BeCaHSb (space group P3m1) by HSE -> compression modulus 56 GPa
Au$_3$CaNi$_2$ (space group P6/mmm), lattice fixed to that of BaAu$_3$Ni$_2$ by r²SCAN (remark: doubtful: the cells may be in different spin or electronic states, so their differences needn't come from the stated change) -> N(E) within ~0.2 eV of E$_F$ 0.564 states/eV per atom
AlAs$_2$In$_2$P (space group Pm) by r²SCAN -> heat of formation -0.45 eV/atom
F$_4$MnTl$_2$ (space group I4/mmm), lattice fixed to that of Cs$_2$MnF$_4$ by GGA-PBEsol -> maximum site-projected spin moment 4.420 Bohr magnetons
Ge6Se5Te (space group C2/m), at 1 GPa by r²SCAN -> largest Te–ligand distance in the first coordination shell 2.930 angstrom, volume strain ε$_V$ -2.426 %
ordered Hg$_{0.6}$Zn$_{0.4}$S (space group I$\bar{4}$m2) by MACE-MPA-0 (machine-learned potential) -> Voigt–Reuss–Hill shear modulus 19.21 GPa, E$_{Hill}$ 51.63 GPa, second-order elastic constant C$_{11}$ 88.23 GPa, second-order elastic constant C$_{12}$ 26.47 GPa, second-order elastic constant C$_{13}$ 48.17 GPa, second-order elastic constant C$_{33}$ 75.42 GPa
ordered Si$_{0.5}$Ge$_{0.5}$ (space group P$\bar{6}$m2), (10$\bar{1}$0)-plane biaxial strain: +1.5% by Hartree-Fock -> calculated min. direct gap 6.782 eV
C$_3$PbTi$_4$ (space group R$\bar{3}$m) by GGA-PBEsol -> N(E) within ~0.2 eV of E$_F$ 0.452 states/eV per atom
delafossite AgInO2 (space group R-3m), -1% biaxial strain in the (11-20) plane by GGA-PBEsol -> cell volume per atom 14.5 Å³ per atom [expt.: unstrained AgInO2 (R-3m): volume = 14.63 Å³/atom (diffraction)]
NbTa2Ge2Si4 (space group Fmm2) by PBEsol+DMFT -> maximum long-time d-shell magnetic moment in the paramagnetic phase 0.041 Bohr magnetons, largest instantaneous d-electron local moment 1.719 Bohr magnetons, m*/m$_{band}$ 1.020
SiSe2 (space group I-42d) by PET-MAD-S 1.6+D3(BJ) (machine-learned potential) -> cell volume per atom 25.3 Å³ per atom [expt.: SiSe2 (Ibam): volume = 28.25 Å³/atom (diffraction)]
ZnTiCl6 (space group Fm-3m) by HSE -> calculated min. direct gap 2.857 eV
Co4SiGe (space group Pmn21) by TASK -> N(E) within ~0.4 eV of E$_F$ 0.783 states/eV per atom, spin polarization near the Fermi level -49.39 %, maximum site-projected spin moment 1.288 Bohr magnetons
CdLi$_2$O$_4$Pb (space group Imma), Imma atomic arrangement with 62% mixed pairs by MS0 (remark: doubtful: it includes the strain energy of another functional's geometry) -> heat of formation -1.29 eV/atom
Ba$_2$IrPtSb$_2$ (space group P$\bar{6}$m2) by r²SCAN -> heat of formation -0.86 eV/atom
CrRbSe$_2$ (space group R$\bar{3}$m), UUDD spin arrangement by GGA-PBEsol -> magnetic moment per atom 0.00 Bohr magnetons per atom
CdZn5S5Se (space group P3m1) by Stillinger-Weber (force field) -> lowest zone-center optical phonon frequency (negative if imaginary) 42.22 cm-1
Al$_2$Fe$_6$O (space group Fm$\bar{3}$m), 120° spin structure by HSE -> magnetic moment per atom 0.00 Bohr magnetons per atom
Na$_3$SbTe$_4$ (space group I$\bar{4}$3m) by GGA-PBEsol -> compression modulus 19 GPa
CoGeTi (space group Pnma) by GGA-PBEsol -> heat of formation -0.68 eV/atom
TaNb3Pt8 (space group Immm) by TM -> calculated bandgap energy 0.00 eV
LaGaSn (space group P6/mmm) by LDA -> optical reflectivity at a wavelength of 589 nm 60.04 %, refractive index at a wavelength of 589 nm 3.038, Im(ñ) at 589 nm 3.756, refractive index at a wavelength of 193 nm 0.747, Im(ñ) at 193 nm 2.305
Mg$_2$C (magnesium methanide) (space group Fm$\bar{3}$m), under uniaxial strain of -2% in the [111] direction by HSE -> calculated min. direct gap 2.358 eV, strain energy E$_s$ 2.741 meV per atom, longitudinal stress in uniaxial tension (+) or compression (−) -3.418 GPa
C7H6N2 (space group P21), at 2 GPa by rVV10 -> orientationally averaged effective hole mass (harmonic average) 4.479 m₀